{"compound": "AlCuCOCl4", "space_group": "P-1", "system": "+0.5% strain applied along the [100] axis", "method": "r2SCAN+D4", "volume [Å³ per atom]": 23.2, "lab value": "unstrained AlCuCOCl4 (P-1): volume 24.41 Å³/atom (298 K, diffraction)"}
{"compound": "Pt2Sn3S8Se2", "space_group": "P3m1", "system": "-0.5% strain applied along the [11-20] axis", "method": "r2SCAN+D3(BJ)", "volume [Å³ per atom]": 21.8}
{"compound": "AgPd2Sc", "space_group": "P4/mmm", "method": "HSE", "volume [Å³ per atom]": 16.4}
{"compound": "ZnSrO2", "space_group": "R-3m", "system": "+1.2% equibiaxial strain in (0001)", "method": "rigid-ion Morse (force field)", "remark": "doubtful: it relaxed to a cell whose proportions differ from the given one's by over 8%", "volume [Å³ per atom]": 20.0, "lab value": "unstrained ZnSrO2 (Pnma): volume 13.90 Å³/atom (diffraction)"}
{"compound": "SnC", "space_group": "P42/mnm", "method": "SOGGA11", "volume [Å³ per atom]": 16.7}
{"compound": "HgCd2ZnS3Se", "space_group": "Pm", "method": "r²SCAN", "volume [Å³ per atom]": 24.8}
{"compound": "Bi3GaZr2", "space_group": "P-4m2", "method": "r2SCAN+rVV10", "volume [Å³ per atom]": 24.2}
{"compound": "ZnLi2GeS2Se2", "space_group": "C2", "method": "GGA-PBEsol", "volume [Å³ per atom]": 20.9}
{"compound": "Co2ZrGe2", "space_group": "I4/mmm", "system": "-1.6% biaxial strain in the (110) plane", "method": "r²SCAN", "volume [Å³ per atom]": 14.1}
{"compound": "Al2InN3", "space_group": "I-4m2", "system": "+3% strain applied along the [110] axis", "method": "r2SCAN+D4", "volume [Å³ per atom]": 12.0}
{"compound": "TiY3O", "space_group": "Pm-3m", "method": "OFR2", "remark": "doubtful", "volume [Å³ per atom]": 21.9}
{"compound": "Pb6S2Te3Se", "space_group": "Amm2", "method": "GGA-PBEsol", "volume [Å³ per atom]": 30.2}